1. intermetallic Co3Ga2Al (110) surface (P4/mmm), film thickness 6.0 Å: r2SCAN computed band gap 0.00 eV
2. ScRu2P2 (scandium ruthenium phosphide) (I4/mmm), (100) slab, film thickness 7.9 Å: PBEsol computed band gap 0.00 eV
3. intermetallic MgPd2 (Pnma): TM computed band gap 0.00 eV
4. In3Ga3Al2P2As6 (C2): HSE06 computed band gap 1.44 eV
5. intermetallic Ta2NbW3 (010) surface (Cmmm), film thickness 13.6 Å: HSE06 computed band gap 0.00 eV
6. LaTiO3 (lanthanum titanium oxide) (C2/m), (001) slab, film thickness 11.7 Å: HSE06 computed band gap 0.22 eV [experimental value: bulk LaTiO3 (phase not stated): band gap = 0.2 eV (antiferromagnetic insulating state, below 125 K)]
7. intermetallic Ni3AgAl2 (P4/mmm): PBEsol computed band gap 0.00 eV
8. InBNP (010) surface (Cm), film thickness 7.5 Å: vdW-DF2 computed band gap 0.43 eV
9. Bi2AsS (11-20) surface (R-3m), film thickness 6.0 Å: HSE06 computed band gap 0.00 eV
10. LiH2N (C2/c), sheet, 2 layers: MVS computed band gap 3.67 eV
11. ZrS2 (zirconium sulfide) (R-3m), 2D sheet, 2 ML: HISS computed band gap 2.30 eV [experimental value: bulk ZrS2 (1T octahedral layered, P-3m1): band gap = 1.68 eV]
12. SrRu2O6 (strontium ruthenium oxide) (P-31m), (10-11) slab, film thickness 13.5 Å: LDA computed band gap 0.00 eV [experimental value: bulk SrRu2O6 (P-31m): band gap = 0.4 eV (single crystal, 10 K, Ru L3 RIXS)]
13. intermetallic Au2Cu3 (Immm): HSE06 computed band gap 0.00 eV
14. Bi2O2BrI (P4mm): r2SCAN+D3(BJ) computed band gap 1.88 eV [experimental value: Bi2O2BrI (alloy, P4/nmm): band gap = 1.81 eV (diffuse-reflectance absorption edge)]
15. intermetallic SrPtZn (10-10) surface (P-62m), film thickness 12.5 Å: HSE06 computed band gap 0.00 eV
16. Ta2WMoP4 (tantalum tungsten molybdenum phosphide) (P-6m2): HSE06 computed band gap 0.00 eV
17. intermetallic TiNbWAl (F-43m): HSE06 computed band gap 0.20 eV
18. MgIn2Po4 (I-42m): HSE06 computed band gap 0.53 eV
19. Sr4Ca3, (110) film, about 10 Å thick ({110} on the underlying cubic axes): PBEsol computed band gap 0.00 eV
20. NaGaSi (P63/mmc), (11-20) surface, 8.2 Å film: HSE06 computed band gap 0.76 eV
21. HfNbTi3C5 (I4mm), (110) surface, 8.8 Å film: HSE06 computed band gap 0.00 eV
22. MgSO4 (100) surface (I-4), film thickness 13.1 Å: HSE06 computed band gap 6.64 eV
23. Mg2ZnSSe2 (Cmc21), (100) surface, 18.5 Å film: HISS+SOC computed band gap 3.97 eV
24. LaCuGe2 (Cmcm): PBEsol computed band gap 0.00 eV
25. SnGeO4 (C2/m): r2SCAN computed band gap 2.93 eV
26. BaGe3Se4 (Pm): TASK computed band gap 1.03 eV
27. KMnO4 (Pnma), (001) surface, 7.4 Å film: PBEsol computed band gap 2.13 eV
28. GaTe (gallium telluride) (R-3m), 2D sheet, layer count 1: r2SCAN+D3(BJ) computed band gap 1.78 eV [experimental value: GaTe (C2/m): band gap = 1.67 eV (nanostructure, 4 layers, room-temperature photoluminescence peak)]
29. DyTlSe2 (dysprosium thallium selenide) (R-3m): HISS computed band gap 0.00 eV
30. W5As4 (tungsten arsenide), film, in (110) orientation,, roughly 14 angstroms thick: mBEEF computed band gap 0.00 eV
31. Mg4Cu5Zn (P4/mmm), (110) surface, 8.7 Å film: HSE06 computed band gap 0.00 eV
32. intermetallic ScZrRuCo (110) surface (F-43m), film thickness 6.7 Å: HSE06 computed band gap 0.00 eV